DFT results

ZnSbI [Cmcm, orthorhombic]; r2SCAN+D3(BJ); computed Eg^dir 0.808 eV
calcium zirconate (CaZrO3) [Cmcm, orthorhombic], (010) surface plane, 15.5 Å thick film; HISS; computed Eg^dir 3.212 eV
MgHg2S3 [Cmc21, orthorhombic], (100) surface plane, 12.3 Å thick film; DFT-HSE06; computed Eg^dir 2.344 eV
Mg2Si3O8 [C2/m, monoclinic], (110) surface plane, 4.7 Å thick film; DFT-HSE06; computed Eg^dir 6.189 eV
AgF [P63/mmc], (10-10) surface, 7.9 Å film; HSE12; computed Eg^dir 2.123 eV [experimental value: bulk AgF (Fm-3m): smallest direct gap = 4.63 eV (single crystal, direct transition at zone centre)]
SrTiN2, (100) film, about 10 Å thick, with Zr for the outermost Ti; HISS+SOC; computed Eg^dir 2.448 eV
Ga4P3Sb [Cm]; HISS+SOC; computed Eg^dir 1.310 eV
AgIBr2 [C2/m, monoclinic]; DFT-HSE06; computed Eg^dir 1.391 eV
Sr2In2O5, (100) film, about 14 Å thick (on the ordered crystal's own axes), with Ba for the outermost Sr; DFT-PBEsol; computed Eg^dir 1.759 eV
IrSiTe [P21/c, monoclinic]; WC; computed Eg^dir 1.317 eV
arsenopyrite-type FeAsTe, (010) surface plane, 9.1 Å thick film; DFT-HSE06; computed Eg^dir 1.118 eV
Sc2InN3 [C2/c], (010) surface, 4.8 Å film; HISS; computed Eg^dir 0.873 eV
La2PtN2 [I4/mmm, tetragonal], (001) surface plane, 12.6 Å thick film; DFT-HSE06; computed Eg^dir 0.494 eV
Cd2OSe [Cmc21, orthorhombic], (100) surface plane, 7.5 Å thick film; r2SCAN+D3(BJ)-ATM; computed Eg^dir 1.656 eV
Hg3ZrSe2Br6 [P21/c, monoclinic]; DFT-PBEsol; computed Eg^dir 2.198 eV
RbBr2Cl [Cm, monoclinic], (010) surface plane, 5.1 Å thick film; DFT (LDA); computed Eg^dir 2.322 eV
Sn3ZnO4 [Amm2, orthorhombic]; DFT-r2SCAN; computed Eg^dir 1.636 eV
TiMo2S6 [Cm, monoclinic]; HISS (remark: doubtful); computed Eg^dir 0.664 eV
Ta2W2MoS10 [Cm], sheet, 1 layer; HSE06+D3(BJ); computed Eg^dir 0.693 eV
molybdenum ditelluride (MoTe2) [P-6m2, hexagonal]; DFT-HSE06; computed Eg^dir 1.403 eV [experimental value: MoTe2 (P63/mmc): smallest direct gap = 1.06 eV (spectroscopic ellipsometry)]
Be2Zn3SSe4 [Cm, monoclinic]; DFT-PBEsol; computed Eg^dir 2.159 eV
LiCaCoH6, (110) film, about 9 Å thick; DFT-HSE06; computed Eg^dir 4.360 eV
Hg2As3Br [C2/c, monoclinic], (110) surface plane, 12.1 Å thick film; r2SCAN+D3(BJ); computed Eg^dir 1.393 eV
NbFe2In [Fm-3m, cubic]; HISS (remark: doubtful: a missing or small moment may come from starting with too little spin, or none); computed Eg^dir 2.316 eV
Fr2Se3 [Cmc21, orthorhombic], (110) surface plane, 19.5 Å thick film; HISS; computed Eg^dir 2.269 eV
SrSnS2 [Pmn21], (100) surface, 4.1 Å film; DFT-PBEsol; computed Eg^dir 2.002 eV
MgZnTe2, slab model of the (110) surface, approx. thickness 11 Å, S instead of the outermost Te; DFT-HSE06; computed Eg^dir 2.410 eV
CsH2I [Pmmn]; DFT-r2SCAN; computed Eg^dir 4.884 eV
Ba2SeTe [P4/mmm]; TASK; computed Eg^dir 3.170 eV
YBr3 [R-3], sheet, 2 layers; HSE06+D3(BJ); computed Eg^dir 5.299 eV; reciprocal of the direction-averaged inverse hole effective mass 3.766 m₀
La2Pd2O5 [P42/m, tetragonal]; DFT-r2SCAN; computed Eg^dir 1.597 eV
InGa2AlO6 [C2/c], (001) surface, 10.4 Å film; HISS; computed Eg^dir 4.256 eV